At the PBEsol+D3 level, 8H-SiC (space group P63mc) (-0.5% biaxial strain in the (0001) plane) shows a theoretical energy band gap of 1.6 eV. In the lab, unstrained SiC (8H, P63mc) shows a band gap of 2.86 eV (indirect, exciton gap).
According to HSE06, Ti₂Pd₂Ni₂InAl (space group P4̄m2) has a density of electronic states g(E) within roughly 0.2 eV on either side of the Fermi level of 0.547 states/eV per atom.
According to PBEsol, InGa₃P₃As (space group R3m) (constrained to the InGa₃P₃Sb lattice) has a theoretical energy band gap of 0.4 eV.
At the SOGGA level, KRb2CuO2 (space group I4/mmm) (remark: doubtful) shows a hole conductivity effective mass (directional harmonic mean) of 2.663 mₑ.
According to LDA, Ir₂Pt (space group Immm) has a density of electronic states g(E) within roughly 0.2 eV on either side of the Fermi level of 1.178 states/eV per atom and a ⟨vF⟩ of 4.716 10⁵ m/s.
At the PET-OMat-S (machine-learned potential) level, RbH (space group R3m) shows an average volume per atom of 28 Å3/atom. In experiments on RbH (Fm-3m), the volume is 27.50 Å³/atom (diffraction).
At the PBEsol level, Al₃BP₃Sb (space group P3m1) shows a bulk elastic modulus of 79 GPa.
At the PBEsol level, InGa₂AlAs₄ (space group Cm) shows a theoretical minimum direct band gap of 0.433 eV.
At the vdW-DF-cx level, ordered MnS₀.₇₅Te₀.₂₅ (space group Cm) (remark: not the ground state) shows a density of electronic states g(E) within roughly 0.2 eV on either side of the Fermi level of 0.610 states/eV per atom, a spin polarisation in the vicinity of the Fermi level of -59.05 % and a maximum spin magnetic moment on a single atom of 4.657 Bohr magnetons.
According to r2SCAN, Sr2ZnAl6 (space group C2/m) (on the lattice of Ca2ZnAl6) has an intrinsic resistivity at 300 K of 17 μΩ-cm.
At the PET-MAD-S 1.6 (machine-learned potential) level, In6Bi3Te2Se (space group C2/m) shows an average volume per atom of 29 Å3/atom.
At the rev-vdW-DF2 level, Ti₂Se (space group P6₃/mmc) shows a density of electronic states g(E) within roughly 0.2 eV on either side of the Fermi level of 0.651 states/eV per atom.
According to HISS, MgCdZnO₃ (space group P3̄m1) has a theoretical minimum direct band gap of 3.802 eV.
According to r2SCAN+D4, ordered CdBr₀.₇₅Cl₁.₂₅ (space group Pm) has an electron effective mass of 0.35 mₑ.
According to r2SCAN, PtNi₂Al₃ (space group P4/mmm) (remark: without LO-TO splitting) has a highest phonon wavenumber at q = 0 (without LO–TO splitting) of 368 cm-1.
According to LAK, CaRuIrSi2 (space group I-4m2) has an average volume per atom of 17 Å3/atom.
At the LDA level, Al₄NSb₃ (space group I4̄2m) (uniaxial [110] strain of +1.5%) shows a theoretical energy band gap of 0.0 eV.
At the PET-OMAD-S (machine-learned potential) level, HfNb₂Mo₃ (space group P4/mmm) (remark: without LO-TO splitting) shows a highest phonon wavenumber at q = 0 (without LO–TO splitting) of 230 cm-1.
At the optPBE-vdW level, BaN6 (space group Fddd) shows an average volume per atom of 17 Å3/atom.
According to HSE12, MgBeSi₂P₄ (space group I4̄) has an average volume per atom of 19 Å3/atom.
According to PBEsol, NaGeO₆I (space group P312) has an elastic stiffness constant C33 of 49.96 GPa, an elastic stiffness constant C44 of 17.16 GPa, a VRH Poisson's ratio of 0.267, an isotropic aggregate VP of 4.912 km/s, a S-wave velocity of the polycrystalline material of 2.768 km/s and a ΘD (elastic) of 392.9 K.
According to r2SCAN, ordered Mo₂Si₀.₇₅Ge₀.₂₅ (space group P422) has a ΔEf of -0.2 eV/atom.
According to HSE06, TiNiSi₄ (space group R3̄m) (remark: doubtful: it includes the strain energy of another functional's geometry) has a ΔEf of -0.4 eV/atom.
According to PBEsol, SnPtGe (space group F4̄3m) (remark: without LO-TO splitting) has a highest phonon wavenumber at q = 0 (without LO–TO splitting) of 159 cm-1.
At the WC level, GaBP₂ (space group P3m1) shows an electron effective mass of 0.31 mₑ.
At the HSE06 level, Rb2HfCl2I4 (space group C2/m) (+1% uniaxial strain along [100]) shows a unit cell dimension a of 13.32 Å, a unit cell dimension b of 8.253 Å, a cell length c of 6.829 Å, a ρ of 4.191 g/cm³, an average nearest-neighbor distance of 2.870 Å and a smallest first-neighbour distance of chlorine of 2.428 Å.
At the r2SCAN level, YCsO₂ (space group P6₃/mmc) shows an average volume per atom of 21 Å3/atom.
At the PBEsol level, half-Heusler TiCoAs (pressure: 8 GPa) shows a theoretical minimum direct band gap of 2.180 eV.
At the PET-OMAD-S (machine-learned potential) level, Ga₂Al₂B₃Sb₇ (space group I4̄m2) shows a ΔEf of 0.2 eV/atom.
At the HSE06 level, Mo₃Co₂Ni (space group P6̄m2) (constrained to the Mo₃Ru₂Ni lattice) (remark: doubtful; without LO-TO splitting) shows a highest phonon wavenumber at q = 0 (without LO–TO splitting) of 276 cm-1.
At the HSE06 level, KMgCuS₂ (space group P2/c) (pressure: 4.5 GPa) shows a theoretical energy band gap of 3.2 eV.
According to GAM, YAlO₃ (space group P3m1) (-3% (0001) biaxial strain) has a theoretical energy band gap of 3.0 eV.